DFT results

Sc2PbSnO6 (space group R-3) by SevenNet-l3i5 (machine-learned potential) -> formation energy -2.37 eV per atom
tetragonal Fe₆CoNi (space group P4/mmm) by PET-OMat-S (machine-learned potential) -> bulk modulus 163 GPa
trigonal InAl₂As₃ (space group P3m1) by DFT-PBE -> shear modulus (Hill average) 34.11 GPa, Young's modulus (Hill average) 86.10 GPa, elastic constant C11 111.6 GPa, elastic constant C12 37.53 GPa, elastic constant C13 30.88 GPa
orthorhombic InGaAsBi (space group Pmm2) by PET-OMAD-S (machine-learned potential) -> formation energy -0.05 eV per atom
ZrCo6Ge6 (space group P6/mmm), +1.6% biaxial strain in the (11-20) plane by PET-OMAD-S (machine-learned potential) -> energy relative to the unstrained cell 7.511 meV/atom, mean in-plane stress, positive in tension 5.782 GPa
face-centered cubic Ru by DFT-PBEsol -> elastic constant C44 276.1 GPa, Poisson's ratio (Hill average) 0.248, longitudinal speed of sound in a polycrystal 7.032 km/s, transverse speed of sound in a polycrystal 4.073 km/s, elastic Debye temperature 567.2 K [experiment: Ru (A3, P63/mmc): Debye temperature 580 K; Ru (P63/mmc): longitudinal speed of sound 6.53 km/s, transverse speed of sound 3.93 km/s (single crystal, 295 K); Ru (hcp, P63/mmc): Poisson's ratio 0.25]
tetragonal ZrO₂ (space group P4₂/nmc), uniaxial strain ε = +1% along [001] by LAK -> mean electron effective mass 0.88 electron masses
Pb5SnSe6 (space group P2/m) by GFN1-xTB (tight binding) -> volume 25.3 Å³ per atom
tetragonal WSe₃ (space group P4̄2₁m), -1.6% isotropic strain within the (001) plane by DFT-HSE06 (remark: doubtful: the step to a band edge, which was taken from another method's bands, may not hold here) -> computed smallest direct gap 0.942 eV
orthorhombic ordered Cd₀.₂₅Hg₀.₇₅S₀.₇₅Se₀.₂₅ (space group Amm2) by DFT (LDA) -> computed band gap 0.00 eV
CsK3 (space group Fm-3m) by DFT-r2SCAN -> density of states within about 0.2 eV of the Fermi level 0.877 states/eV per atom
monoclinic MoNi₃Ge₂Si₂ (space group Pm) by DFT-PBEsol -> density of states within about 0.2 eV of the Fermi level 0.526 states/eV per atom
monoclinic B₂NAs (space group Pm) by GFN1-xTB (tight binding) -> volume 9.9 Å³ per atom
cubic ordered InAs₀.₂₅P₀.₇₅ (space group P4̄3m) by PET-MAD-S 1.6 (machine-learned potential) -> Vickers hardness (empirical estimate) 4.258 GPa, longitudinal speed of sound in a polycrystal 4.500 km/s, transverse speed of sound in a polycrystal 2.391 km/s, elastic Debye temperature 267.2 K
trigonal SnSi₂ (space group P3̄m1) by GFN1-xTB (tight binding) -> volume 25.0 Å³ per atom
monoclinic Ti₂SnO₆ (space group C2), +1% isotropic strain within the (001) plane by PBE0 -> computed smallest direct gap 6.071 eV